{"compound": "AlTl₄InSb₆", "space_group": "Cm", "method": "PET-OMAD-S (machine-learned potential)", "incompressibility [GPa]": 39}
{"compound": "titanium disulphide", "space_group": "P4₂/nmc", "method": "r²SCAN", "mean atomic volume [Å³ per atom]": 18.3, "measured": "TiS2 (C2/m): volume 39.12 Å³/atom (diffraction)"}
{"compound": "Fe₃Mn", "space_group": "P4/mmm", "method": "GGA-PBE", "remark": "doubtful: it includes the strain energy of another functional's geometry", "formation enthalpy [eV/atom]": 0.09}
{"compound": "marcasite-type ruthenium diarsenide", "space_group": "Pnnm", "method": "RPBE", "incompressibility [GPa]": 142}
{"compound": "Fe₈ZnCr₃O₁₆", "space_group": "P4̄m2", "method": "PBE+U", "mean atomic volume [Å³ per atom]": 11.3}
{"compound": "Hf2WMo3N6", "space_group": "P3m1", "system": "at 3 GPa", "method": "WC", "mean density of states in a window of roughly ±0.4 eV centred on EF [states/eV per atom]": 0.396}
{"compound": "BaAu5", "space_group": "P6/mmm", "system": "+4.5% uniaxial strain along [1-100]", "method": "PET-OMAD-S (machine-learned potential)", "total energy per atom referenced to zero strain [meV/atom]": 8.783, "uniaxial stress (tension positive) [GPa]": 2.745}
{"compound": "GaInN₂", "space_group": "P3m1", "method": "GGA-PBE", "lattice parameter along the a axis [Å]": 3.398, "unit-cell parameter c [Å]": 5.562, "theoretical density [g/cm³]": 6.345, "avg. NN distance rNN [Å]": 2.017}
{"compound": "WHfO₄", "space_group": "P4/mmm", "method": "AM05", "lowest zone-center optical phonon frequency (negative if imaginary) [cm-1]": 70.28}
{"compound": "ZnMgO₂", "space_group": "P6̄m2", "method": "r²SCAN", "lattice parameter along the a axis [Å]": 3.472, "unit-cell parameter c [Å]": 4.276, "theoretical density [g/cm³]": 4.527, "avg. NN distance rNN [Å]": 2.004}
{"compound": "PtGeSTe", "space_group": "R3m", "method": "PET-OMat-S (machine-learned potential)", "incompressibility [GPa]": 70}
{"compound": "ZnSnO3", "space_group": "R32", "system": "+2.4% biaxial strain in the (0001) plane", "method": "GGA-PBE", "lattice parameter along the a axis [Å]": 5.474, "unit-cell parameter c [Å]": 14.15, "theoretical density [g/cm³]": 6.295, "avg. NN distance rNN [Å]": 2.080, "shortest Zn nearest-neighbour distance [Å]": 2.083, "longest Zn bond length in the first coordination shell [Å]": 2.083}
{"compound": "NbMo", "space_group": "Cmmm", "system": "-1% biaxial strain in the (001) plane", "method": "DFT-LDA", "remark": "without LO-TO splitting", "highest-frequency Γ mode without LO–TO splitting [cm-1]": 259}
{"compound": "orthorhombic barium dihydride", "method": "MACE-MPA-0+D3(BJ) (machine-learned potential)", "formation enthalpy [eV/atom]": -0.63, "measured": "formation enthalpy -40.8 kcal/mol (298 K)"}
{"compound": "Al₂NP", "space_group": "R3m", "system": "biaxial ε∥ = -1.5%, (0001) plane", "method": "CHGNet 0.3.0 (machine-learned potential)", "remark": "doubtful: it relaxed to a cell whose proportions differ from the given one's by over 8%", "total energy per atom referenced to zero strain [meV/atom]": 1.843, "mean in-plane stress (negative in compression) [GPa]": -1.776}
{"compound": "Cd₃STe₂", "space_group": "Cm", "system": "biaxial ε∥ = +2.4%, (001) plane", "method": "HSE06@PBE", "computed energy gap [eV]": 0.81}
{"compound": "Zr₂SrBaO₆", "space_group": "Pmm2", "method": "optB88-vdW", "remark": "doubtful: it includes the strain energy of another functional's geometry", "formation enthalpy [eV/atom]": -3.64}
{"compound": "H₃AlO₃", "space_group": "P2₁2₁2₁", "system": "biaxial ε∥ = -1%, (001) plane", "method": "MACE-MPA-0 (machine-learned potential)", "mean atomic volume [Å³ per atom]": 6.8, "measured": "unstrained H3AlO3 (P21/c): volume 7.39 Å³/atom (diffraction)"}
{"compound": "SbBiSeTe₂", "system": "2D form", "method": "GGA-PBE", "remark": "doubtful", "conduction band minimum below the vacuum level [eV]": 4.51}
{"compound": "Sn₃GeSi₂N₈", "space_group": "Pm", "method": "SevenNet-0 (machine-learned potential)", "Debye temperature from elastic wave velocities [K]": 409.7}
{"compound": "diantimony tritelluride", "space_group": "R3̄m", "method": "PBE+D3(BJ)", "incompressibility [GPa]": 40, "measured": "bulk modulus 44.8 GPa (single crystal)"}
{"compound": "InGaAl2S5O", "space_group": "P1", "system": "+1.5% biaxial strain in the (001) plane", "method": "GGA-PBEsol", "total energy per atom referenced to zero strain [meV/atom]": 3.659, "mean in-plane stress (negative in compression) [GPa]": 2.055}
{"compound": "beta′-RuNb", "system": "at 15 gigapascals", "method": "GGA-PBE", "avg. Fermi velocity vF [10⁵ m/s]": 4.939}
{"compound": "CuO₄I", "space_group": "I4̄2m", "system": "lattice parameters set to AgO₄I values", "method": "PBE+D3(BJ)", "remark": "doubtful", "avg. NN distance rNN [Å]": 1.916, "Cu-site bond length averaged over the 4 nearest neighbours [Å]": 2.022}